With r2SCAN+rVV10, we obtain for KRe2N5 (space group R-3m) a magnetic moment of 0.0 μB/atom.

With DFT (r2SCAN), we obtain for Sr2Ni3Sn3O12 (space group C2) a magnetic moment of 0.0 μB/atom.

Calculations on KZn2Si2 (space group I4/mmm) with DFT (PBE) yield a magnetic moment of 0.0 μB/atom.

With HSE06+D3, we obtain for In2SbAs (space group P-4m2) a magnetic moment of 0.0 μB/atom.

Calculations on Na2Ba2V3F12 (space group R3) with r2SCAN+U (remark: the magnetic order is undecided) yield a magnetic moment of 0.2 μB/atom.

With r2SCAN+rVV10, we obtain for RbTlBr3 (space group C2) a magnetic moment of 0.0 μB/atom.

Calculations on Li4SrBi2 (space group R-3m) with DFT (r2SCAN) yield a magnetic moment of 0.0 μB/atom.

With r2SCAN+U+rVV10, we obtain for MnSeO3 (space group Pnma) a magnetic moment of 0.0 μB/atom.

Calculations on Ni4GaSi (space group Pmn21) with DFT (PBEsol) yield a magnetic moment of 0.0 μB/atom.

Calculations on BaCaMn2O6 (space group P31c) with DFT (r2SCAN) yield a magnetic moment of 0.0 μB/atom.

Calculations on Cs2Tl3I6Br (space group P4mm) with r2SCAN+rVV10 yield a magnetic moment of 0.0 μB/atom.

With DFT (r2SCAN), we obtain for MnRuAs (space group Pnma) a magnetic moment of 0.0 μB/atom. Experimentally, MnRuAs (P-62m) has a saturation moment per atom of 1.32 μB (powder, saturation magnetization).

With DFT (r2SCAN), we obtain for La2Ta4O13 (space group I4/mmm) a magnetic moment of 0.0 μB/atom.

With r2SCAN+U, we obtain for Rb3VF6 (space group R-3m) (remark: the magnetic order is undecided) a magnetic moment of 0.2 μB/atom.

Calculations on Cs2MgSiO4 (space group I-4) with DFT (r2SCAN) yield a magnetic moment of 0.0 μB/atom.

Calculations on Li5BO4 (space group I41md) with r2SCAN+rVV10 yield a magnetic moment of 0.0 μB/atom.